When unstrained PtS (P42/mmc) is measured, the optical gap is 0.8 eV (298 K). Calculations on platinum(II) sulfide (space group P42/m) (-0.75% biaxial strain in the (001) plane) with HSE06 yield a calculated band gap of 1.25 eV.
As measured, unstrained WP (Pnma) has a band gap of 0 eV (a metal, no gap). Calculations on MnP-type tungsten phosphide (space group Pnma) (-1% uniaxial strain along [100]) with r²SCAN yield a calculated band gap of 0.00 eV.
With LDA, we obtain for intermetallic MoAgNi2 (space group I-4m2) (on the lattice of MoRuNi2) a calculated band gap of 0.00 eV.
Experimentally, MnSe (NaCl type, Fm-3m) has a band gap of 2.5 eV. Calculations on manganese selenide (space group I-4m2) with DD-r²SCANH yield a calculated band gap of 3.30 eV.
With HSE06, we obtain for Ba2ZnO3 (barium zinc oxide) (space group Immm) a calculated band gap of 2.17 eV.
Experimentally, unstrained HfO2 (monoclinic, P21/c) has a band gap of 5.7 eV. Calculations on m-hafnium oxide (-3.6% uniaxial strain along [100], other dimensions held) with PBE0 yield a calculated band gap of 6.44 eV.
Calculations on Zr2TiPt3GeSi2 (space group Imm2) with HSE06 yield a calculated band gap of 1.72 eV.
Calculations on Ba2AuO2Br (space group R-3m) with HSE06 yield a calculated band gap of 3.53 eV.